Within PET-OMat-S (machine-learned potential), the indium gallium aluminum phosphide InGa2Al2P5 (space group Cm) is found to have a volume of 21.9 Å³ per atom.
the lanthanum titanium niobium germanide La2TiNbGe2 (space group P-4m2) (under biaxial strain of +1% in the (001) plane) was studied in r²SCAN, where its volume equals 23.9 Å³ per atom.
Within HSE06, Sr2Mg2Au2Si3Ge (space group C2) is found to have a volume of 20.8 Å³ per atom.
CuGa3As2Se2 (space group P-4m2) was studied in PET-MAD-S 1.6 (machine-learned potential), where its volume equals 22.4 Å³ per atom.
Zr6CuSn intermetallic (space group Pm-3) was studied in PET-OMat-S (machine-learned potential), where its volume equals 21.3 Å³ per atom.
V8Ir intermetallic (space group I4/mmm) was studied in PBEsol, where its volume equals 13.0 Å³ per atom.
Within r²SCAN, Au3Cd intermetallic (space group Pm-3m) is found to have a volume of 18.0 Å³ per atom. In experiments on Au3Cd (P4/mmm), the volume is 17.46 Å³/atom (diffraction).
the lithium strontium oxide Li2SrO2 (space group P-3m1) was studied in SevenNet-0 (machine-learned potential), where its volume equals 12.3 Å³ per atom.
K2N3I (space group P4/mbm) was studied in SevenNet-l3i5 (machine-learned potential), where its volume equals 25.0 Å³ per atom.
Within r²SCAN, MgGeSe2 (space group R-3m) is found to have a volume of 21.7 Å³ per atom.
SiGe (space group P-3m1) (+1.5% biaxial strain in the (0001) plane) was studied in HSE06, where its volume equals 21.9 Å³ per atom.
RbHS (space group I4mm) was studied in PBEsol, where its volume equals 28.0 Å³ per atom.